Calculated properties

## Zn3Bi4Sb2 (P-1), (10-1) surface
GGA-PBEsol results
remark: perhaps lowered by a distortion
surface energy per unit area: 0.37 J m⁻²

## Sr3Ag3In8 (Immm)
r2SCAN+rVV10 results
calculated energy gap: 0.00 eV

## Tl7AgSn8P8S32 (P1)
HSEsol results
calculated energy gap: 2.21 eV

## CsPrHgSe3 (Cmcm)
r²SCAN results
optical dielectric constant calculated with r2SCAN: 5.69

## cubic Ti$_{16}$Fe$_{15}$As (Fm$\bar{3}$m)
r²SCAN results
mass density: 6.36 g/cm^3
signed distance to the hull of all other phases (positive above): 40 meV per atom
cohesive energy: 4.87 eV atom⁻¹
density of states at the Fermi level: 0.64 per eV per atom

## orthorhombic CaZn$_2$F$_6$ (Pnma)
r²SCAN results
modulus of rigidity (G): 35 GPa
modulus of elasticity: 93 GPa

## monoclinic InNbO$_4$ (indium niobate) (P2/c)
DD-r2SCANH with spin-orbit coupling results
energy by which the lowest direct gap exceeds the band gap with the DD-r2SCANH functional: 0.15 eV

## orthorhombic CaCuIn$_2$(170) surface (Cmcm)
GGA-PBEsol results
WF: 3.33 eV

## tetragonal Cd$_4$BeTe$_5$ (I$\bar{4}$m2)
HSE results
calculated min. direct gap: 1.83 eV
calculated band gap including spin-orbit coupling: 1.53 eV

## rhombohedral ZnC$_2$Se$_2$O$_6$F$_6$ (R$\bar{3}$)
HSE06+D3 results
calculated min. direct gap: 5.98 eV
calculated band gap including spin-orbit coupling: 5.71 eV
mass density: 3.12 g/cm^3
signed distance to the hull of all other phases (positive above): 408 meV per atom

## MgNi2Sn (Fm-3m)
r²SCAN results
V/N: 14.3 Å3/atom
observed: volume = 14.17 Å³/atom (diffraction)

## tetragonal Y$_6$In$_3$O$_2$(001) surface (I4/mmm)
RPBE results
E$_{ad}$ of N using RPBE: -1.21 eV

## monoclinic HgAu$_2$SnSe$_3$S (Cm)
HSE results
calculated energy gap: 0.90 eV

## triclinic Cd$_{16}$FeSi$_{15}$N$_{32}$ (P1)
r²SCAN results
remark: the magnetic order is undecided
maximum magnetic moment on an individual atom: 3.00 μ_B
magnetisation μ$_{0M}$: 0.06 T
magnetic energy difference ΔE = E$_{other}$ − E$_{FM}$ (lowest-energy other order): 1 meV per magnetic atom

## cubic Al$_{32}$O (Pm$\bar{3}$m), no spin
r²SCAN results
ΔE$_f$: -0.06 eV atom⁻¹

## cubic ScRh$_2$Al (Fm$\bar{3}$m)
r²SCAN results
V/N: 14.8 Å3/atom

## NiTa2O6 (P42/mnm), neutral Ni vacancy
r²SCAN results
vacancy-induced Δμ$_{tot}$: 2.36 μ_B

## CdRuTe4 (P2/m)
r²SCAN results
bulk modulus B: 37 GPa

## monoclinic Nb$_5$Mo$_5$Si$_6$ (Cm)
r²SCAN results
signed distance to the hull of all other phases (positive above): 14 meV per atom
cohesive energy: 6.07 eV atom⁻¹
density of states at the Fermi level: 0.54 per eV per atom

## ZnGeAsP (I212121)
HSE results
calculated min. direct gap: 1.76 eV
calculated band gap including spin-orbit coupling: 1.61 eV

## chalcopyrite MgSnP$_2$
QSGW with the vertex results
quasiparticle band gap from QSGW including vertex corrections: 2.24 eV
smallest direct gap in vertex-corrected quasiparticle self-consistent GW: 2.24 eV

## trigonal ZrSe$_2$ (zirconium diselenide) (P$\bar{3}$m1)
HSE06 with spin-orbit coupling results
minimum direct gap minus fundamental gap from HSE06 with spin-orbit coupling: 1.01 eV
decrease in the HSE06 bandgap on including SOC: 0.16 eV

## hexagonal Hf$_5$Ge$_3$(0001) surface (P6$_3$/mcm)
r²SCAN results
WF: 3.45 eV

## CuTa2O6 (P42/mnm), (100) surface
r²SCAN results
surface energy per unit area: 1.05 J m⁻²

## hexagonal SrAl$_2$O$_4$ (strontium aluminate) (P6$_3$), point defect Se$_{i}$
r²SCAN results
binding energy of a single interstitial Se atom: -2.46 eV
relaxation volume of one Se interstitial: 9.6 Å3
change in total magnetic moment of the cell on adding one Se atom: 0.00 μ_B

## monoclinic Ta$_2$WTe$_6$ (C2/m)
r2SCAN+rVV10 results
mass density: 9.08 g/cm^3
signed distance to the hull of all other phases (positive above): 32 meV per atom
cohesive energy: 4.70 eV atom⁻¹
density of states at the Fermi level: 0.24 per eV per atom

## tetragonal TaMn$_3$Pt$_{12}$(001) surface (P4/mmm)
r²SCAN results
surface energy per unit area: 2.10 J m⁻²

## orthorhombic Mg$_2$ZnS$_3$ (Cmc2$_1$)
r2SCAN+rVV10 results
mass density: 2.71 g/cm^3
signed distance to the hull of all other phases (positive above): 44 meV per atom
cohesive energy: 3.84 eV atom⁻¹

## Ti$_2$GeC MAX phase
r²SCAN results
calculated energy gap: 0.00 eV
observed: band gap = 0 eV (a metal, no gap)

## cubic MgHf$_3$N$_4$ (Pm$\bar{3}$m), point defect Cl$_{i}$
r²SCAN results
relaxation volume of one Cl interstitial: 23.6 Å3
change in total magnetic moment of the cell on adding one Cl atom: 0.00 μ_B

## tetragonal MnPt$_4$Cu$_3$(114) surface (I4/mmm)
r²SCAN results
H$_2$O adsorption energy (r2SCAN): -0.61 eV
NH$_3$ adsorption energy (r2SCAN): -0.95 eV
adsorption energy of H$_2$O relative to that of NH$_3$ at the r²SCAN level: 0.345 eV

## WIr2 (Cmcm)
r²SCAN results
mass density: 21.53 g/cm^3
signed distance to the hull of all other phases (positive above): 23 meV per atom
cohesive energy: 7.75 eV atom⁻¹
density of states at the Fermi level: 0.59 per eV per atom